Simulation summary

With mBEEF, we obtain for tetragonal Ru-Rh-Pd compound RuRh2Pd (P4/mmm, No. 123) a ΔE_f of 0.03 eV per atom.
Calculations on rhombohedral BiGe2SbSe5 (R3m, No. 160) with optB86b-vdW yield a ΔE_f of -0.28 eV per atom.
Calculations on hexagonal W-Pt compound WPt3 (P63/mmc, No. 194) with hybrid DFT (HSE06) yield a ΔE_f of -0.27 eV per atom.
Calculations on tetragonal Mg-Ni-Al compound MgNi2Al (P4/mmm, No. 123) with DFT-LDA yield a ΔE_f of -0.42 eV per atom.
With WC, we obtain for monoclinic AgAl2BrO3 (Cm, No. 8) (remark: doubtful: it includes the strain energy of another functional's geometry) a ΔE_f of -1.99 eV per atom.
Calculations on orthorhombic ordered Ba2Si0.5Ge0.5O4 (Pmn21, No. 31) with DFT (PBEsol) yield a ΔE_f of -2.81 eV per atom.
Calculations on AuCd-type MoPt with hybrid DFT (HSE06) (remark: doubtful: it includes the strain energy of another functional's geometry) yield a ΔE_f of -0.37 eV per atom.
With MACE-MPA-0 (machine-learned potential), we obtain for tetragonal Cu-Ni-Sn compound Cu2NiSn (P4/mmm, No. 123) a ΔE_f of -0.05 eV per atom. As measured, Cu2NiSn (alloy, Fm-3m) has a formation enthalpy of -56.39 kJ/mol (298 K, tin solution drop calorimetry).